Task: estimate the r2SCAN+SOC result for a (110)-oriented surface of Nb$_5$V (space group C2/m, no. 12) (t$_{film}$ = 12.2 Å).
Answer: work function Φ 3.57 eV

Q: What does HSE06 give for a Co-on-Ru substitution (8-fold site) in Y$_3$NbRu$_4$ (space group P4/mmm, no. 123) (1 out of 16) (remark: doubtful: it includes the strain energy of another functional's geometry)?
A: The substitution energy E$_{sub}$ is 0.96 eV.

Task: estimate the r2SCAN result for a (001)-oriented surface of Zr$_6$NbRh$_5$ (space group Immm, no. 71) (t$_{film}$ = 13.7 Å).
Answer: work function Φ 4.05 eV

Task: estimate the PBEsol result for a neutral H interstitial defect in ordered GeS$_{0.375}$Te$_{0.625}$ (space group Pm, no. 6) (periodic cell with 32 atoms).
Answer: largest displacement of a host atom 0.405 angstrom

Task: estimate the HSE06 result for a (010)-oriented surface of TiTaNi$_2$Si$_2$ (space group Amm2, no. 38) (t$_{film}$ = 5.9 Å) (remark: doubtful: it includes the strain energy of another functional's geometry).
Answer: surface energy 2.20 J m-2

Q: What does r2SCAN give for AgLiCdSiSeS$_3$ (space group P1, no. 1)?
A: The m$_e$* is 0.26 m_0.

Q: What does HSE06 give for HfZrPtSe$_6$ (space group Cm, no. 8)?
A: The calculated direct band gap is 1.298 eV.

Q: What does rVV10 give for a Cu-on-Ag substitution in AgS$_2$ (space group Fmmm, no. 69) (1 out of 10)?
A: The substitution energy E$_{sub}$ is -0.17 eV.

Q: What does r2SCAN+D3(BJ) give for a sheet of Zr3TiSe2Te6 (space group P2/m) (1 layer)?
A: The work function Φ is 4.99 eV.

Q: What does PET-MAD-S 1.6 (machine-learned potential) give for HfPdGa$_2$ (space group Pnma, no. 62)?
A: The formation enthalpy is -0.63 eV/atom.

Q: What does LDA give for a Cd-on-In substitution in NaAg$_2$InCl$_6$ (space group R3, no. 146) (1 out of 4)?
A: The calculated largest gap near E$_F$ is 1.409 eV and the calculated E$_{LUMO}$ − E$_{HOMO}$ is 0.000 eV.

Task: estimate the HSE06 result for W$_5$Mo$_2$C$_7$ (space group P$\bar{6}$m2, no. 187) (remark: doubtful: it includes the strain energy of another functional's geometry).
Answer: formation enthalpy -0.19 eV/atom

Task: estimate the HSE06 result for a neutral Al vacancy (next to 2 Ag, 4 Al, 1 Co and 3 Ru) in Ru3CoAgAl5 (space group Cm) (30-atom cell, from the pure elements) (remark: doubtful: it includes the strain energy of another functional's geometry).
Answer: formation energy E$_f$ 2.26 eV

Q: What does MS-PBEl give for a neutral Al vacancy (4-fold site) in Ga$_5$Al$_2$N$_5$P$_2$ (space group P1, no. 1) (periodic cell with 28 atoms)?
A: The calculated E$_{LUMO}$ − E$_{HOMO}$ is 0.000 eV.

Q: What does PBEsol give for a (10$\bar{1}$0)-oriented surface of CsKNaP (space group P$\bar{3}$m1, no. 164) (t$_{film}$ = 9.0 Å)?
A: The surface energy is 0.27 J m-2.

Task: estimate the PBEsol result for MgZn3S4 (space group P3m1).
Answer: a-axis length 3.831 angstrom and unit-cell parameter c 25.18 angstrom

Task: estimate the r2SCAN result for a (010)-oriented film of Pd$_5$Ag (ca. 12 Å thick, outermost palladium exchanged for gold).
Answer: near-Fermi-level density of states (DOS, window half-width ≈ 0.2 eV) 0.950 states/eV per atom

Task: estimate the TASK result for a sheet of BiSBr (space group P21/m) (2 layers).
Answer: m$_e$* 0.34 m_0

Q: What does PET-OMat-S (machine-learned potential) give for CdSnZn$_2$Te$_4$ (space group C2/m, no. 12)?
A: The formation enthalpy is -0.24 eV/atom.

Q: What does HSE06 give for PdAl (space group P2$_1$3, no. 198)?
A: The near-Fermi-level density of states (DOS, window half-width ≈ 0.4 eV) is 0.229 states/eV per atom.

Task: estimate the PBEsol result for Mg$_8$ScPt$_6$ (space group R$\bar{3}$, no. 148).
Answer: volume 18.5 Å^3/atom

Task: estimate the HISS result for a (010)-oriented surface of Zr$_6$FeCo$_5$ (space group Cmmm, no. 65) (t$_{film}$ = 20.0 Å).
Answer: calculated band gap E$_g$ 0.00 eV

Task: estimate the HSE06 result for a (110)-oriented surface of Sc$_2$PdAg (space group P4/mmm, no. 123) (t$_{film}$ = 14.1 Å) (remark: doubtful: it includes the strain energy of another functional's geometry).
Answer: surface energy 1.25 J m-2

Q: What does HSE06+D3 give for InS (indium monosulfide) (space group R$\bar{3}$m, no. 166)?
A: The volume is 27.1 Å^3/atom.
In experiments on InS (Pnnm), the volume is 23.29 Å³/atom (diffraction).

Task: estimate the SevenNet-0 (machine-learned potential) result for LiCu2TaSe3S (space group Cm).
Answer: formation enthalpy -0.73 eV/atom

Q: What does PBEsol give for YCu$_3$Al$_2$ (space group P6/mmm, no. 191)?
A: The near-Fermi-level density of states (DOS, window half-width ≈ 0.4 eV) is 0.450 states/eV per atom.

Q: What does r2SCAN+rVV10 give for an Al-on-Fe substitution (site 1 of 2) in Fe$_4$CoNi$_{15}$ (space group P4/mmm, no. 123) (with 25% aluminum)?
A: The near-Fermi-level density of states (DOS, window half-width ≈ 0.4 eV) is 0.663 states/eV per atom, the spin polarization P close to the Fermi level is -56.92 %, the net magnetic moment of the simulation cell (spin only) is 20.89 μ_B and the maximum atom-resolved spin moment is 3.212 μ_B.

Q: What does r2SCAN+D3(BJ) give for BiSb$_3$Te$_6$ (space group Pm, no. 6)?
A: The formation enthalpy is -0.16 eV/atom.

Q: What does PBEsol give for a (100)-oriented film of Fe$_2$O$_3$ (iron(III) oxide) (approximately 10 Å thick)?
A: The near-Fermi-level density of states (DOS, window half-width ≈ 0.2 eV) is 0.673 states/eV per atom, the spin polarization P close to the Fermi level is -87.62 % and the maximum atom-resolved spin moment is 2.369 μ_B.

Task: estimate the HSE06 result for a (110) film of Hf3SiN (about 10 Å thick (on the ordered crystal's own axes), with Zr for the outermost Hf).
Answer: near-Fermi-level density of states (DOS, window half-width ≈ 0.2 eV) 0.510 states/eV per atom

Q: What does rMS-RPBEl give for SnHgS$_2$ (space group R$\bar{3}$m, no. 166)?
A: The m$_e$* is 0.29 m_0.

Task: estimate the HSE06 result for As substituting for Se (3-fold site) in In2ZrSe3 (space group P21/m) (1 in 12) (remark: doubtful: it includes the strain energy of another functional's geometry).
Answer: substitution energy E$_{sub}$ 1.47 eV